Crystal	Space group	System	Theory	Remark	Result	measured
cubic cadmium gallium sulfide (CdGa2S4)	No. 227	+2.4% uniaxial strain along [001]	HSE06@PBE	-	theoretical energy band gap 2.30 eV	unstrained CdGa2S4 (I-4): band gap 3.44 eV
rhombohedral TiMoCSi	No. 160	-	PET-OMat-S (machine-learned potential)	without LO-TO splitting	highest phonon wavenumber at q = 0 (without LO–TO splitting) 656 cm⁻¹	-
cubic BaTiO3	No. 221	+2% biaxial strain in the (111) plane	rigid-ion Morse (force field)	-	cell volume per atom 13.2 Å³ per atom	unstrained BaTiO3 (Pm-3m): volume 13.14 Å³/atom (298 K, diffraction)
hexagonal intermetallic Mn3IrAl3Sn	No. 187	-2.4% biaxial strain in the (0001) plane	PBE	-	largest single-site spin moment (m_max) 1.851 Bohr magnetons; strain energy 18.30 meV per atom; average in-plane stress (tensile positive) -9.156 GPa	-
cubic perovskite BiAlO3	No. 221	started as R-3m	PBEsol	-	total energy with respect to the Pm-3m structure 0.00 meV per atom	-
tetragonal sodium lanthanum oxide (NaLaO2)	No. 141	-	PBE	-	density ρ 4.812 g/cm³; average nearest-neighbor distance ⟨dNN⟩ 2.443 angstrom; unit-cell parameter a 4.817 angstrom; c 11.53 angstrom; mean distance between the lanthanum site and the 6 closest atoms 2.453 angstrom	a = 4.8, c = 11.29 Å (α-LiFeO2 type)
WMo	C2/m	-	PBEsol	-	shortest W nearest-neighbour distance 2.714 angstrom; maximum first-shell bond length around tungsten 2.727 angstrom	-
hexagonal BiVO2Se2	No. 187	-	PBE+D3(BJ)	-	density ρ 7.542 g/cm³; average nearest-neighbor distance ⟨dNN⟩ 2.496 angstrom; unit-cell parameter a 2.955 angstrom; c 13.10 angstrom; mean distance between the bismuth site and the 6 closest atoms 2.955 angstrom	-
tetragonal intermetallic PtAl2	No. 139	-2% biaxial strain in the (001) plane	EAM (force field)	-	min. optical phonon freq. at Γ (imag. as negative) 165.0 cm⁻¹	-
damiaoite (PtIn2)	-	-	optB88-vdW	-	average DOS within approximately ±0.2 eV of the Fermi level 0.407 states/eV per atom; mean Fermi speed 10.70 10⁵ m/s	-
monoclinic hafnium tungsten titanium silicide (HfWTi2Si4)	No. 6	-1% uniaxial strain along [010]	PBE	-	theoretical energy band gap 0.00 eV	-
cubic perovskite CaSnO3	Pm-3m	-	AM05	-	cell volume per atom 13.1 Å³ per atom	volume 10.97 Å³/atom (diffraction)
SnGe3	R3m	-1% biaxial strain in the (11-20) plane	PBEsol	-	cell volume per atom 25.4 Å³ per atom	-
rhombohedral BiFeO3	No. 161	at 4 GPa	MACE-MPA-0 (machine-learned potential)	-	cell volume per atom 12.6 Å³ per atom	BiFeO3 (R3c) at ambient pressure: volume 12.46 Å³/atom (298 K, diffraction)
monoclinic platinum nickel germanide (PtNi3Ge4)	No. 6	+1.5% biaxial strain in the (001) plane	PBE	-	electronic density of states at the Fermi level N(EF) 0.325 states/eV per atom; strain energy 3.911 meV per atom; average in-plane stress (tensile positive) 2.921 GPa	-
tetragonal Ba2CrSO6	No. 139	-	r2SCAN	-	largest single-site spin moment (m_max) 3.670 Bohr magnetons	-
monoclinic CoPt3GeSi3	No. 6	-1% biaxial strain in the (010) plane	PBE	-	maximum first-shell bond length around germanium 2.772 angstrom; out-of-plane strain normal to (010) 1.185 %	-
rhombohedral PbSiP2	No. 160	-	PBE+D3(BJ)	-	min. optical phonon freq. at Γ (imag. as negative) 61.04 cm⁻¹	-
cubic scandium bromide (ScBr2)	No. 225	-	PBEsol	-	average DOS within approximately ±0.2 eV of the Fermi level 1.835 states/eV per atom; mean Fermi speed 1.344 10⁵ m/s; ħω_p (directional average) 2.480 eV; mean ρ0 × λ over crystal directions 13.69 10⁻¹⁶ Ω m²	-
AgAuF4	I4/mcm	-	PBE0@PBE	-	theoretical energy band gap 3.81 eV	-
trigonal titanium niobium carbide (Ti3Nb3C4)	No. 156	-	LDA	-	cell volume per atom 12.2 Å³ per atom	-
cubic sodium tungsten oxide (Na2WO4)	No. 227	-4.5% uniaxial strain along [111]	PBEsol	-	conduction-band effective mass 0.52 m0	-
delafossite PdCrO2	-	-	PBE	not the ground state	unit-cell parameter a 2.973 angstrom; c 18.12 angstrom; density ρ 6.840 g/cm³; average nearest-neighbor distance ⟨dNN⟩ 1.994 angstrom	a = 2.923, c = 18.093 Å (delafossite, 300 K, hexagonal setting, synchrotron X-ray powder diffraction)
cubic intermetallic LaScFe4	No. 216	+3% uniaxial strain along [001]	PET-OMat-S (machine-learned potential)	-	cell volume per atom 16.2 Å³ per atom	-